DFT results

When Na3BiO4 (P2/c) is measured, the volume is 13.08 Å³/atom (diffraction).
Task: estimate the HSE06 result for Na3BiO4 (space group P2/c).
Answer: volume 13.0 Å³ per atom

Measurements on Bi2Se3 (R-3m) find a Young's modulus of 58.6 GPa (thin film on sapphire, approximate value).
Q: What does r2SCAN+rVV10 give for Bi2Se3 (space group P2_1/m, monoclinic)?
A: The shear modulus is 16 GPa and the Young's modulus is 41 GPa.

Task: estimate the r2SCAN result for AuVO3 (space group Pbcm).
Answer: density 6.00 g/cm³, energy above competing phases 75 meV/atom and cohesive energy 5.01 eV/atom

Q: What does r2SCAN+U give for Mg2VO4 (space group I4_1/amd, tetragonal) (remark: the magnetic order is undecided)?
A: The net moment is 0.14 μB per atom.

Q: What does r2SCAN+U+rVV10 give for Cr4Si2O9F2 (space group P321, trigonal)?
A: The energy of formation is -2.69 eV per atom.

Q: What does r2SCAN give for V10Si3O16 (space group R-3m, rhombohedral)?
A: The largest atomic moment is 2.10 μB, the magnetisation is 0.00 T and the lead of parallel spins over the best other order is -401 meV per magnetic atom.

Task: estimate the r2SCAN result for the (010) surface of MoSn15Ge16Si31Br (space group P1) (remark: may be polar).
Answer: surface energy 0.93 J/m²

When HfC (Fm-3m) is measured, the shear modulus is 193 GPa (polycrystal, 298 K, C/Hf 0.967, adjusted to zero porosity) and the Young's modulus is 464 GPa.
Q: What does r2SCAN give for rock-salt HfC?
A: The shear modulus is 195 GPa and the Young's modulus is 463 GPa.

As measured, LiGaO2 (orthorhombic, Pna21) has a density of 4.17 g/cm³ (single crystal).
Q: What does r2SCAN+rVV10 give for LiGaO2 (space group P-3m1)?
A: The density is 4.50 g/cm³, the energy above competing phases is 189 meV/atom and the cohesive energy is 4.65 eV/atom.

Q: What does r2SCAN+U+rVV10 give for CsMoReO7 (space group Cmc2_1, orthorhombic)?
A: The shear modulus is 16 GPa and the Young's modulus is 43 GPa.

Q: What does r2SCAN give for Li2Cu2SiTe3Se (space group Cm)?
A: The density is 4.99 g/cm³, the energy above competing phases is 169 meV/atom and the cohesive energy is 3.17 eV/atom.

Q: What does r2SCAN give for Mg2Ti3O8 (space group P6_3mc, hexagonal)?
A: The density is 3.77 g/cm³, the energy above competing phases is 48 meV/atom and the cohesive energy is 6.30 eV/atom.

Experimentally, CuGaO2 (R-3m) has a band gap of 2.55 eV (powder, optical absorption).
Task: estimate the HSEsol result for delafossite CuGaO2 (space group R-3m).
Answer: calculated band gap 2.55 eV

Task: estimate the r2SCAN result for Ca4Sn9Te13 (space group I4/m, tetragonal).
Answer: density 5.65 g/cm³, energy above competing phases 18 meV/atom and cohesive energy 3.33 eV/atom

Q: What does r2SCAN+rVV10 give for MgSc2HfTe6 (space group I4_1/amd, tetragonal) (remark: without spin-orbit coupling)?
A: The calculated band gap is 0.33 eV.

Q: What does HSE06 with spin-orbit coupling where it matters, at 300 K give for Mg3ZnO4 (space group P6_3/mmc, hexagonal)?
A: The density-of-states mass of the electrons in HSE06 is 0.34 mₑ.